Q: What does GW (G0W0@PBE) give for wurtzite ZnTe (space group P63mc)?
A: The computed band gap is 1.98 eV.
Measurements on ZnTe (P63mc) find a band gap of 2.3 eV (nanostructure, micro-photoluminescence of single nanowires at room temperature).

Task: estimate the DFT-LDA result for VTi4CN4 (space group R3m) (remark: doubtful: it includes the strain energy of another functional's geometry).
Answer: heat of formation -1.77 eV per atom